Benchmark for HoMn2Si2 (I4/mmm)

### Net moment
| source | value | notes |
|---|---|---|
| lab | 1.33 μB | saturation moment per atom, ThCr2Si2 type, powder, 4.2 K, at 20 kOe, Faraday method |
| DFT-r2SCAN | 1.705 μB/atom | calculated |
| DFT-PBEsol | 1.441 μB/atom | calculated |
| PBEsol+SOC | 1.411 μB/atom | calculated |
| SCAN+rVV10 | 1.673 μB/atom | calculated |
| DFT-HSE06 | 1.78 μB/atom | calculated |
| rev-vdW-DF2+U | 1.465 μB/atom | calculated |
| DFT (LDA) | 0.712 μB/atom | calculated |

### Volume
| source | value | notes |
|---|---|---|
| lab | 15.93 Å³/atom | diffraction |
| SCAN+rVV10 | 15.28 Å³/atom | calculated |
| DFT-r2SCAN | 15.6 Å³/atom | calculated |
| DFT-PBEsol | 15 Å³/atom | calculated |
| SevenNet-l3i5 (machine-learned potential) | 15.54 Å³/atom | calculated |

### Lattice constant c
| source | value | notes |
|---|---|---|
| lab | 10.424 Å | diffraction |
| DFT-PBEsol | 10.14 Å | calculated |